When Kr [P63/mmc] is calculated with r2SCAN+D3(BJ) (remark: without LO-TO splitting), the highest Γ-point phonon frequency is 50 cm⁻¹.
When LaH<sub>2</sub>Br [R-3m, rhombohedral] (in the LaH<sub>2</sub>I lattice) is calculated with r2SCAN+rVV10, the directional harmonic mean hole mass ⟨1/m<sub>h</sub>*⟩⁻¹ is 0.596 m_0.
We ran DD-r2SCANH on Ba3As2S8 [P-3m1] and found that its photon energy at which the absorption coefficient reaches 10 μm⁻¹ is 4.327 eV, its optical reflectance for 589 nm light is 15.25 %, its real part of the complex refractive index at 589 nm is 2.282, its optical constant k at λ = 589 nm is 0.000, its real part of the complex refractive index at 193 nm is 2.909 and its optical constant k at λ = 193 nm is 1.018.
We ran PET-MAD-S 1.6 (machine-learned potential) on Cs<sub>3</sub>H<sub>2</sub>F [Immm, orthorhombic] and found that its heat of formation is -1.1 eV per atom.
Measurements on unstrained Sr2Fe2O5 (Ima2) find a volume of 13.57 Å³/atom (diffraction). When Sr2Fe2O5 [Pbcm] (+1.6% uniaxial strain along [010]) is calculated with rigid-ion Morse (force field) (remark: doubtful: it relaxed to a cell whose proportions differ from the given one's by over 8%), the mean atomic volume is 14 Å3/atom.
We ran MACE-MPA-0 (machine-learned potential) on Co<sub>2</sub>Ni<sub>2</sub>Cu intermetallic [R3m, rhombohedral] and found that its C<sub>44</sub> is 73.96 GPa, its VRH Poisson's ratio is 0.294, its polycrystalline longitudinal sound velocity is 5.873 km/s, its polycrystalline shear wave velocity is 3.170 km/s and its Debye characteristic temperature from elastic data is 471.4 K.
We ran DFT (r2SCAN) on ZnAl2GeO6 [R3] and found that its heat of formation is -2.6 eV per atom.
When RbFeF<sub>6</sub> (rubidium iron fluoride) [R-3m, rhombohedral] (uud spin arrangement) is calculated with DFT (PBEsol), the largest local magnetic moment (spin contribution) is 2.298 μB and the ΔE vs. the FM-start solution is -2.398 meV per Fe atom.
We ran hybrid DFT (HSE06) on AgAlSiTe<sub>4</sub> [I-4, tetragonal] (+2.4% strain along [001], no Poisson relaxation) and found that its theoretical direct band gap is 2.391 eV, its directional harmonic mean hole mass ⟨1/m<sub>h</sub>*⟩⁻¹ is 0.355 m_0, its strain energy E<sub>s</sub> is 2.523 meV atom⁻¹ and its σ (uniaxial, tension positive) is 1.070 GPa.
We ran DFT (PBEsol) on YScCSe [P63mc] and found that its heat of formation is -1.2 eV per atom.
We ran DFT (r2SCAN) on ZnPo [P63mc] and found that its heat of formation is -0.3 eV per atom.
We ran DFT (LDA) on Cs<sub>2</sub>K<sub>3</sub>AuO<sub>2</sub>Te [P-4m2, tetragonal] (remark: doubtful) and found that its directional harmonic mean hole mass ⟨1/m<sub>h</sub>*⟩⁻¹ is 1.400 m_0.
When ZrGa<sub>2</sub>F<sub>8</sub> (zirconium gallium fluoride) [C2/m, monoclinic] is calculated with PET-MAD-S 1.6 (machine-learned potential), the heat of formation is -3.2 eV per atom.
When Ti<sub>2</sub>Ag intermetallic [I4/mmm, tetragonal] is calculated with DFT (PBEsol), the N(E) within ~0.2 eV of E<sub>F</sub> is 0.718 states/eV per atom and the mean carrier speed at the Fermi energy is 3.233 10⁵ m/s.
In experiments on FePSe (arsenopyrite type, P21/c), the density is 6.2 g/cm³ (298 K, X-ray density). We ran DFT (PBEsol) on FePSe [Immm] and found that its volumetric mass density is 6.525 g/cm³, its avg. NN distance r<sub>NN</sub> is 2.392 Å, its lattice parameter a is 3.235 Å, its unit-cell edge length b is 4.805 Å, its unit-cell parameter c is 10.86 Å and its avg. NN distance at the Fe site (9 neighbors) is 2.458 Å.
When BiPO4 (P21/c) is measured, the band gap is 3.92 eV (powder, diffuse reflectance). When BiPO<sub>4</sub> [Cmcm, orthorhombic] is calculated with DFT (LDA), the theoretical E<sub>gap</sub> is 2.1 eV.
We ran DFT (PBEsol) on Mg<sub>3</sub>Cu<sub>4</sub>Al intermetallic [I4/mmm, tetragonal] and found that its mean atomic volume is 14 Å3/atom.
We ran DFT (LDA) on Sc4Ag2CuAl [R-3m] and found that its mean atomic volume is 18 Å3/atom.
We ran optPBE-vdW on BaPd2Si [Pmmn] and found that its theoretical E<sub>gap</sub> is 0.0 eV.
When SrCaCo4O4 [I422] is calculated with r2SCAN+rVV10, the magnetization M is 0.8 μB per atom.
When Hf<sub>2</sub>Ge (hafnium germanide) [I4/mcm, tetragonal] (biaxially strained by -1.6% in the (110) plane) is calculated with SevenNet-l3i5 (machine-learned potential), the mean atomic volume is 19 Å3/atom.
When MgNb<sub>2</sub>S<sub>4</sub> (magnesium niobium sulfide) [Pnnm, orthorhombic] is calculated with hybrid DFT (HSE06), the theoretical direct band gap is 1.418 eV.
We ran SCAN+rVV10 on Na2Sc2As2O [I4/mmm] (remark: doubtful: it includes the strain energy of another functional's geometry) and found that its heat of formation is -1.7 eV per atom.
We ran r2SCAN+rVV10 on Ta<sub>2</sub>Nb<sub>3</sub>Au intermetallic [Cmmm, orthorhombic] and found that its mean atomic volume is 18 Å3/atom.
When MnCo intermetallic [Pnma, orthorhombic] is calculated with rev-vdW-DF2, the N(E) within ~0.2 eV of E<sub>F</sub> is 1.117 states/eV per atom.
We ran r2SCAN+rVV10 on RePtSe2Te2 [P-3m1] and found that its N(E) within ~0.2 eV of E<sub>F</sub> is 0.388 states/eV per atom, its spin polarisation in the vicinity of the Fermi level is 18.53 % and its largest local magnetic moment (spin contribution) is 1.463 μB.
Experiment gives SiC (21R, R3m) at ambient pressure a band gap of 2.86 eV (4.2 K, indirect, exciton gap (exciton binding energy not added)). When 21R-SiC (external pressure of 8 GPa) is calculated with GFN1-xTB (tight binding), the theoretical E<sub>gap</sub> is 2.2 eV.
We ran DFT (PBEsol) on Ru<sub>2</sub>Al<sub>3</sub> intermetallic [I4/mmm, tetragonal] (+1.5% strain along [100], no Poisson relaxation) (remark: doubtful: the average over energy may be far from the value at the Fermi level itself, and can even change the other way) and found that its N(E) within ~0.2 eV of E<sub>F</sub> is 0.264 states/eV per atom.
When ordered Hf<sub>0.8</sub>Zr<sub>0.2</sub>Mn [P4/mmm, tetragonal] is calculated with PET-OMat-S (machine-learned potential), the heat of formation is -0.1 eV per atom.
When Ca<sub>3</sub>Mn<sub>2</sub>N<sub>4</sub> (calcium manganese nitride) [C2/m, monoclinic] (ferromagnetic (010) planes stacked antiferromagnetically) is calculated with WC (remark: doubtful: it includes the strain energy of another functional's geometry), the energy referenced to the solution from a ferromagnetic initial guess is -9.90 meV per Mn atom.
We ran GFN1-xTB (tight binding) on ordered Hf<sub>0.5</sub>Ti<sub>1.5</sub>CN [Pmmm, orthorhombic] and found that its mean atomic volume is 10 Å3/atom.
We ran DFT (PBEsol) on MnFeIr<sub>2</sub>Co<sub>2</sub>In<sub>2</sub> [P-4m2, tetragonal] and found that its mean atomic volume is 14 Å3/atom.